A sheet of MnFeBr4 (on the lattice of MnFeCl4) was studied in PBEsol+U, where its vacuum work function equals 5.17 eV.
Within DFT-PBEsol, Mg6ZnO7 (space group C2/m) (+1% biaxial strain in the (100) plane) is found to have a CBM effective mass of 0.33 mₑ.
rhombohedral ScBi₂RuO₆ (space group #146) was studied in SCAN, where its net magnetic moment μ equals 0.10 μ_B/atom.
trigonal Ge₂BiGaS₅ (space group #156) was studied in HSE06@PBE, where its calculated band gap equals 0.74 eV.
Within DFT (r2SCAN), tetragonal Ba₂LaTaO₆ (space group #123) is found to have an average volume per atom of 16.7 A^3/atom.
ZrGeO4 (space group P-4m2) (at 12 GPa) was studied in DFT-PBEsol, where its calculated band gap equals 1.25 eV.
In the lab, Mg2Pb (Fm-3m) shows a volume of 26.38 Å³/atom (293 K, diffraction). antifluorite magnesium plumbide was studied in r²SCAN+D3(BJ), where its average volume per atom equals 26.3 A^3/atom.
trigonal CdZnO₂ (space group #156) (-1.5% isotropic strain within the (0001) plane) was studied in PET-MAD-S 1.6 (machine-learned potential), where its average volume per atom equals 13.7 A^3/atom.
Within rigid-ion Morse (force field), orthorhombic Sr₂ZrTiO₆ (space group #38) (remark: doubtful; without LO-TO splitting) is found to have a highest phonon wavenumber at q = 0 (without LO–TO splitting) of 963 1/cm.
Within DFT-PBEsol, Sr2HfSnO6 (space group I4/m) (-0.5% biaxial strain in the (001) plane) is found to have an average volume per atom of 13.3 A^3/atom.
Within DFT-PBE, tetragonal HfTiC₂ (space group #123) is found to have a N(E) within ~0.2 eV of E_F of 0.149 states/eV per atom.
monoclinic CaZrCo₄Si₄ (space group #12) (-1.5% axial strain in the [010] direction) was studied in DFT-PBEsol, where its lattice parameter along the a axis equals 10.37 angstrom, its unit-cell parameter b equals 3.730 angstrom, its lattice parameter c equals 7.586 angstrom, its ρ_calc equals 5.827 g/cm^3, its average nearest-neighbor distance equals 2.351 angstrom and its shortest Zr–neighbor distance in the first coordination shell equals 2.884 angstrom.
Measurements on unstrained ZrNCl (R-3m) find a smallest direct gap of 3.4 eV (at an unstated temperature, by optical absorption). β-zirconium nitride chloride (-4.5% isotropic strain within the (0001) plane) was studied in r²SCAN+D3(BJ), where its calculated smallest valence-to-conduction band gap at the same k-point equals 2.937 eV.
Within PBE+D3, CuAu-I ordered InGaAs2 (space group P-4m2) is found to have an energy relative to the Cm phase of 5.00 meV per atom.
Within GFN1-xTB (tight binding), a sheet of NbWMo2S5Se3 (+2% biaxial strain in its plane) is found to have a N(E) within ~0.2 eV of E_F of 0.575 states/eV per atom, a strain energy of 6.986 meV per atom and an average in-plane stress (tensile positive) of 1.803 N/m.
Within DFT-PBEsol, monoclinic Rb₂Ag₂SiGeO₆ (space group #5) (remark: without LO-TO splitting) is found to have a highest phonon wavenumber at q = 0 (without LO–TO splitting) of 993 1/cm.